First-principles data

Compound  Space group  Case  Functional  Remark  Result  measured
ordered Mg0.5Zn0.5O  Pmc2_1, #26  -  HSE06@PBE  -  computed widest gap in the density of states around EF 3.893 eV; computed E_LUMO − E_HOMO 3.893 eV  Mg0.5Zn0.5O (alloy): band gap 4.5 eV (film, metastable solid solution)
hexagonal dilithium peroxide  -  Zn(Li) (site 1 of 2), substituted fraction x = 1/36  HSE06  -  computed widest gap in the density of states around EF 3.135 eV; computed E_LUMO − E_HOMO 0.551 eV; total spin magnetic moment of the cell 1 μ_B; largest on-site spin moment 0.073 μ_B  undoped LiO (P63/mmc): optical gap 3.0 eV (powder, 295 K, UV/Vis diffuse reflectance)
Na2LaO6I  R-3  Ba substituting for La, 1 in 7  HSE06+SOC  doubtful: the k-mesh, or the interpolation on it, may be too coarse  computed widest gap in the density of states around EF 4.303 eV  -
manganese disulphide  -  two-dimensional crystal  HSE06  -  computed widest gap in the density of states around EF 1.132 eV; computed E_LUMO − E_HOMO 1.132 eV; largest on-site spin moment 3.477 μ_B  -
Sr2CuSi2O7  P-421m  K substituting for Sr, 1 in 8  HSE06  doubtful  computed widest gap in the density of states around EF 2.055 eV  -
CoTlB2O6  R-3, #148  -  HSE06  -  computed widest gap in the density of states around EF 3.757 eV; computed E_LUMO − E_HOMO 3.757 eV  -
stannite CZGeSe  I-42m, #121  Ga(Ge), substituted fraction x = 1/4  HSE06  -  computed widest gap in the density of states around EF 0.832 eV; computed E_LUMO − E_HOMO 0.000 eV  undoped Cu2ZnGeSe4 (phase not stated): band gap 1.57 eV (300 K, direct, average or recommended value)
HgSnAs2  I-42d  neutral He interstitial, 32-atom cell  B3LYP  doubtful: the k-mesh, or the interpolation on it, may be too coarse  computed widest gap in the density of states around EF 0.293 eV; computed E_LUMO − E_HOMO 0.293 eV  -
tritin tetraoxide  P2_1/c, #14  Ta(Sn) (3-fold site), substituted fraction x = 1/12  HISS  doubtful  computed widest gap in the density of states around EF 1.591 eV  Sn3O4 (P21/c): band gap 2.46 eV (powder, nanostructure, UV-vis diffuse reflectance)
FePdCl4  I-4, #82  -  HSEsol  -  computed widest gap in the density of states around EF 2.146 eV; computed E_LUMO − E_HOMO 2.146 eV; largest on-site spin moment 3.590 μ_B  -
Al2Ga3InN6  P31m, #157  -  DD-r²SCANH  -  computed widest gap in the density of states around EF 3.951 eV; computed E_LUMO − E_HOMO 3.951 eV  -
AlInSe3  -  two-dimensional crystal  HSE06  -  computed widest gap in the density of states around EF 1.855 eV; computed E_LUMO − E_HOMO 1.855 eV  -
α-Bi8K2Se13  -  -  HSE06  -  computed widest gap in the density of states around EF 1.359 eV; computed E_LUMO − E_HOMO 1.359 eV  Bi8K2Se13 (β, P21/m): optical gap 0.54 eV (approximate value, optical)
AgSr2LiO4  P4/mmm, #123  Vac(O)⁰, 32-atom simulation cell  PBEsol  -  computed widest gap in the density of states around EF 0.298 eV; computed E_LUMO − E_HOMO 0.298 eV  -
hexagonal magnesium boronitride  -  Fe(Mg) (4-fold site), substituted fraction x = 1/18  HSE06  -  computed widest gap in the density of states around EF 1.377 eV; computed E_LUMO − E_HOMO 1.038 eV; total spin magnetic moment of the cell 4 μ_B; largest on-site spin moment 3.512 μ_B  -
Na3LuCl6  R-3  neutral Cl interstitial, 30-atom cell  r2SCAN  doubtful: the cells may differ in a second way, such as a distortion that only some of them made, so their differences needn't come from the stated change  computed widest gap in the density of states around EF 4.246 eV; computed E_LUMO − E_HOMO 1.311 eV  -
Al4GaInSb6  P1, #1  -  DD-RSH-CAM  -  computed widest gap in the density of states around EF 1.175 eV; computed E_LUMO − E_HOMO 1.175 eV  -
MoLa2O6  P2_1/c, #14  La(i)⁰, 36-atom simulation cell  HSE06  -  computed widest gap in the density of states around EF 2.007 eV; total spin magnetic moment of the cell 1 μ_B; largest on-site spin moment 0.549 μ_B  undoped MoLa2O6 (I-42m): band gap 3.65 eV (powder, absorption edge from reflection spectrum)
LN-type zinc tin trioxide  -  Si(Sn), substituted fraction x = 1/8  GW (G0W0@HSE06)  -  computed widest gap in the density of states around EF 3.676 eV; computed E_LUMO − E_HOMO 3.676 eV  undoped ZnSnO3 (R3c): band gap 3.4 eV
Ruddlesden-Popper ZrBa2O4  I4/mmm, #139  Hf(Ba), substituted fraction x = 1/10  HLE17  doubtful: the moment doesn't fit the electron count, so bands are partly filled on this k-mesh  computed widest gap in the density of states around EF 3.849 eV; computed E_LUMO − E_HOMO 0.000 eV  -
ordered ZnS0.5Se0.375Te0.125  P3m1, #156  Vac(Se)⁰ (site 2 of 3), 48-atom simulation cell  DD-PBE0+SOC  -  computed widest gap in the density of states around EF 0.964 eV; computed E_LUMO − E_HOMO 0.964 eV  -
InBi2O4F  C2/m, #12  O(i)⁰, 24-atom simulation cell  PBEsol0+SOC  -  computed widest gap in the density of states around EF 3.809 eV; computed E_LUMO − E_HOMO 3.809 eV  -
rhombohedral graphite (C)  R-3m  Cl substituting for C, 1.56% Cl  HSE06  -  computed widest gap in the density of states around EF 0.323 eV; computed E_LUMO − E_HOMO 0.000 eV  undoped C (phase not stated): band gap 5.5 eV (indirect)
wurtzite aluminium arsenide  P6_3mc, #186  Sb(As), substituted fraction x = 1/24  HSE06@PBE  -  computed widest gap in the density of states around EF 2.323 eV; computed E_LUMO − E_HOMO 2.323 eV  undoped AlAs (F-43m): band gap 2.16 eV (approximate)
YCaO2Cl  C2/m, #12  I(Cl), substituted fraction x = 1/6  evGW0@r²SCAN  -  computed widest gap in the density of states around EF 5.994 eV; computed E_LUMO − E_HOMO 5.994 eV  -
rhombohedral BiFeO3  R3c  Cr substituting for Fe, 1 in 6  BEEF-vdW  -  computed widest gap in the density of states around EF 0.657 eV; computed E_LUMO − E_HOMO 0.657 eV  -
chalcopyrite cadmium germanium diarsenide  I-42d, #122  Sb(As), substituted fraction x = 1/16  HSE06  -  computed widest gap in the density of states around EF 0.389 eV; computed E_LUMO − E_HOMO 0.389 eV  undoped CdGeAs2 (I-42d): band gap 0.53 eV
Sn2Sr3O7  Cmcm, #63  Bi(Sr) (5-fold site), substituted fraction x = 1/6  HSE06  -  computed widest gap in the density of states around EF 3.382 eV; computed E_LUMO − E_HOMO 0.000 eV  -
Eu2H3Cl  P-3m1, #164  Br(Cl), substituted fraction x = 1/4  HSE06  -  computed widest gap in the density of states around EF 1.477 eV; computed E_LUMO − E_HOMO 1.477 eV; total spin magnetic moment of the cell 56 μ_B; largest on-site spin moment 6.818 μ_B  -
ordered Cd0.4Zn0.6S  Cm, #8  As(S) (next to 4 Zn), substituted fraction x = 1/15  HSE06  doubtful  computed widest gap in the density of states around EF 2.014 eV  -
lead hafnium oxide  P2_1/m, #11  Sb(Pb), x_Sb = 25%  PBEsol  -  computed widest gap in the density of states around EF 1.723 eV; computed E_LUMO − E_HOMO 0.000 eV  undoped PbHfO3 (perovskite, Pbam): band gap 3.4 eV (optical measurement)
thortveitite-type indium pyrosilicate  -  -  TM  -  computed widest gap in the density of states around EF 3.062 eV; computed E_LUMO − E_HOMO 3.062 eV  -